vanadium tin zirconium selenide (VSnZrSe6) [P3m1] by LDA (remark: doubtful: it includes the strain energy of another functional's geometry) => formation energy per atom -0.72 eV atom⁻¹
hexagonal-diamond Ge [P63/mmc] by PBEsol => ρ 5.257 g/cm^3, mean nearest-neighbour (NN) spacing 2.457 Å, a-axis lattice constant 4.006 Å, c 6.604 Å, average Ge-site bond length (4 nearest neighbors) 2.461 Å; vs measured: Ge (Fd-3m): density 5.327 g/cm³ (298 K, given as specific gravity); Ge (P63/mmc): a = 3.986, c = 6.577 Å (nanostructure, synchrotron X-ray diffraction)
tantalum vanadium selenide (TaVSe5) [I4mm], pressure: 2 GPa by r2SCAN => mean density of states in a window of roughly ±0.2 eV centred on E_F 0.462 states/eV per atom, spin polarization near the Fermi level 59.42 %
Nb2Ti2CN3 [Cmmm] by r2SCAN => mean density of states in a window of roughly ±0.2 eV centred on E_F 0.376 states/eV per atom
NaCl-type CsF by rVV10 => cell volume per atom 26.8 Å^3/atom; vs measured: volume 27.11 Å³/atom (diffraction)
PtAl2 intermetallic [I4/mmm] by PBEsol => formation energy per atom -0.72 eV atom⁻¹; vs measured: PtAl2 (Fm-3m): formation enthalpy -252 kJ/mol (quoted from the de Boer and Pretorius compilations)
Ge3Sn3N8 [P-6] by PBE => formation energy per atom 0.22 eV atom⁻¹
indium copper oxide (InCu7O4) [C2/m], uniaxial strain ε = -1% along [001] by PBE => calculated energy gap 0.53 eV
cadmium zinc chloride (CdZnCl4), sheet, constrained to the MgZnCl4 lattice by PBE => EA 3.53 eV
MnNi3 intermetallic [Pm-3m], +0.8% isotropic strain within the (110) plane by LDA (remark: doubtful) => total density of states (TDOS) at E_F 1.527 states/eV per atom
VMnZn6 intermetallic [P4/mmm] by LDA => formation energy per atom -0.05 eV atom⁻¹
tantalum niobium nitride (TaNbN2) [P-6], -2.4% isotropic strain within the (0001) plane by PBEsol => a-axis lattice constant 5.066 Å, c 5.866 Å, ρ 11.53 g/cm^3, mean nearest-neighbour (NN) spacing 2.048 Å, shortest Ta–neighbor distance in the first coordination shell 2.003 Å, longest Ta–X distance (X = first-shell neighbor) 2.133 Å
Ba2TiTaO6 [P4/mmm] by PBE => cell volume per atom 13.7 Å^3/atom
MnSnNSb [P3m1] by r2SCAN => calculated energy gap 0.00 eV
Pt2CuPb intermetallic [Fm-3m], constrained to the Pt2CuHg lattice by WC => mean density of states in a window of roughly ±0.2 eV centred on E_F 0.478 states/eV per atom, mean Fermi velocity ⟨v_F⟩ 7.730 10⁵ m/s
scandium indium nitride (Sc2InN3) [P-3m1] by PBE => cell volume per atom 12.0 Å^3/atom
Ge2SSe [R-3m] by LDA (remark: without LO-TO splitting) => top zone-centre optical mode 208 cm-1
Au3TaS2Te2 [Cmm2] by r2SCAN => cell volume per atom 28.4 Å^3/atom
strontium aluminum niobium oxide (Sr2AlNbO6) [P4/mmm] by PBEsol => ρ 5.440 g/cm^3, mean nearest-neighbour (NN) spacing 2.076 Å, a-axis lattice constant 3.919 Å, c 7.772 Å, average Al-site bond length (5 nearest neighbors) 1.950 Å
Sn3Ge5Se7Te [Pm] by MS2 => m_e* 0.22 m₀
Ni9Pt2Pd intermetallic [P4/mmm] by PW91 => calculated energy gap 0.00 eV
PbSiAs2 [R3m], -0.75% isotropic strain within the (0001) plane by PBE+D3(BJ) => strain energy per atom 0.338 meV per atom, half-trace of the in-plane stress tensor (compression negative) -0.025 GPa
LuSH [P4/nmm] by PBE => m_e* 0.35 m₀
strontium molybdenum oxide (Sr3Mo2O7) [I4/mmm], constrained to the Sr3V2O7 lattice by r2SCAN => mean density of states in a window of roughly ±0.4 eV centred on E_F 0.340 states/eV per atom
MgCrPBr [Pmm2] by PBEsol => formation energy per atom -0.28 eV atom⁻¹
CdMg3S2Se2 [P3m1], at 8 GPa by SevenNet-l3i5+D3(BJ) (machine-learned potential) => cell volume per atom 22.0 Å^3/atom
KLiH2O2 [Pm] by PBEsol => formation energy per atom -1.44 eV atom⁻¹
GeBi3InTe7 [P3m1] by rev-vdW-DF2 (remark: doubtful: the gap is so narrow that the bands may be crossed or inverted) => calculated direct band gap 0.499 eV
2H-WSe2, -3% isotropic strain within the (0001) plane by PBE+D3(BJ) => a-axis lattice constant 3.182 Å, c 12.94 Å, ρ 9.999 g/cm^3, mean nearest-neighbour (NN) spacing 2.520 Å, shortest Se–neighbor distance in the first coordination shell 2.520 Å, longest Se–X distance (X = first-shell neighbor) 2.520 Å; vs measured: unstrained WSe2 (2H, P63/mmc): a = 3.286 Å, density 9.4 g/cm³
indium gallium aluminum arsenide (InGaAlAs3) [P3m1] by PBE => calculated energy gap 0.21 eV
SrIn2SbP [P63mc], +0.5% uniaxial strain along [0001] by PBE => strain energy per atom 0.146 meV per atom, tension-positive uniaxial stress 0.317 GPa
SnS [P63mc], on the lattice of PbS by rev-vdW-DF2 (remark: without LO-TO splitting) => top zone-centre optical mode 235 cm-1